mBEEF predicts that MgZnSiO4 (space group P2/m) has a computed electronic band gap of 4.29 eV.
DFT-HSE06 gives tetragonal Ru₂IrSi₃ (110) (space group P4/mmm) (8.3 Å film) a computed electronic band gap of 0.00 eV.
TM predicts that neutral antisite Sc on the Cu sublattice in rhombohedral Sc₄Pd₂CuIn (space group R-3m) (32-atom cell, from the pure elements) (remark: doubtful: it includes the strain energy of another functional's geometry) has an E_f of 1.50 eV.
vdW-DF2 predicts that monoclinic CaYLi₂Pb₂ (space group C2/m) has a mean density of states in a window of roughly ±0.4 eV centred on EF of 0.411 states/eV per atom.
GAM gives a 2D form of monoclinic Nb₄GeSe₈ (space group C2/m) (2 layers) a computed electronic band gap of 0.00 eV.
BEEF-vdW predicts that hexagonal ZrMn₆AlIn₄Sn (space group P-6m2) (remark: doubtful: it includes the strain energy of another functional's geometry) has an E_f of 0.05 eV/atom.
rMS-RPBEl predicts that tetragonal Mg₃Ge₂ (space group P4₃2₁2) has a computed electronic band gap of 0.00 eV.
PBEsol+SOC predicts that UPTe (space group I4/mmm) (remark: doubtful) has a net magnetization of 0.34 μ_B/atom. Experimentally, it has a saturation moment per atom of 0.4567 μB (5 K, spontaneous moment from easy-axis magnetisation).
rVV10 gives a Bi dopant on a Te site in trigonal ordered W₀.₅Mo₀.₅Se₁.₅Te₀.₅ (space group P-3m1) (1 in 8) (remark: doubtful: the moment doesn't fit the electron count, so bands are partly filled on this k-mesh) a computed largest gap near EF of 0.567 eV and a computed occupied-unoccupied gap of 0.000 eV.
DFT-r2SCAN predicts that a (010) slab of orthorhombic dinickel silicide (Ni₂Si) (space group Pmmn) (5.6 Å film) has a specific surface energy of 2.08 J m⁻².
r²SCAN+rVV10 predicts that CaRh2Al2 (space group P4/nmm) has a mean density of states in a window of roughly ±0.2 eV centred on EF of 0.346 states/eV per atom.
DFT-PBEsol gives FeCoPdNi (space group P4mm) (remark: without LO-TO splitting) a maximum zone-center phonon frequency (no LO-TO splitting) of 259 cm^-1.
WC gives a neutral H interstitial defect in tetragonal ordered Hg₀.₂Zn₀.₈S (space group I-4) (30-atom cell) a total spin moment per cell of 0.926 Bohr magnetons and a largest atomic spin magnetic moment of 0.244 Bohr magnetons.
vdW-DF-cx gives trigonal Rb₂NaIrBr₆ (10-10) (space group P-3m1) (19.1 Å film) a valence band maximum below the vacuum level of 4.86 eV.
optB88-vdW predicts that an I dopant on a S site in 2H-niobium disulfide (1 in 16) (remark: doubtful: it includes the strain energy of another functional's geometry) has a substitutional energy of 0.36 eV.
DFT-r2SCAN predicts that a P dopant on a Se site in tetragonal ordered In₀.₅Al₀.₅Se (space group I4/mcm) (1 in 16) has a substitutional energy of 1.73 eV.